Computed values

YMgAl (Imma) | r2SCAN | atomic volume 22.7 Å3/atom
YZr3S6 (P6322) | PBE | atomic volume 22.8 Å3/atom
MnRhAs (P4/nmm) | r2SCAN | atomic volume 14.0 Å3/atom; vs observed: MnRhAs (P-62m): volume 15.02 Å³/atom (diffraction)
La2O2Te (I4/mmm) | r2SCAN+rVV10 | atomic volume 22.1 Å3/atom; vs observed: volume 22.26 Å³/atom (diffraction)
K2Os2O9 (R-3) | r2SCAN | atomic volume 17.0 Å3/atom
PtCOCl2 (P21/c) | r2SCAN+D4 | atomic volume 23.6 Å3/atom; vs observed: PtCOCl2 (P42/m): volume 22.04 Å³/atom (diffraction)
CuPt3O6 (Cmmm) | r2SCAN | atomic volume 11.2 Å3/atom
CmRhAl (Pnma) | r2SCAN | atomic volume 19.6 Å3/atom
Li2CaSnS4 (I-42m) | r2SCAN+rVV10 | atomic volume 21.0 Å3/atom
SmRu5 (P6/mmm) | PBE | atomic volume 17.1 Å3/atom
LuOF (R-3m) | r2SCAN+rVV10 | atomic volume 12.2 Å3/atom
VZn3 (Pm-3m) | PBE | atomic volume 14.0 Å3/atom; vs observed: volume 14.24 Å³/atom (diffraction)
Bi2O3 (C2/c) | r2SCAN | atomic volume 16.9 Å3/atom; vs observed: Bi2O3 (P-421c): volume 16.91 Å³/atom (diffraction)
Sr2Fe2O5 (Fmmm) | r2SCAN+U | atomic volume 13.7 Å3/atom; vs observed: Sr2Fe2O5 (Ima2): volume 13.57 Å³/atom (diffraction)
LuAcWO6 (P-6c2) | r2SCAN | atomic volume 15.2 Å3/atom
Zr3Ir (I-42m) | PBE | atomic volume 20.8 Å3/atom; vs observed: volume 20.59 Å³/atom (diffraction)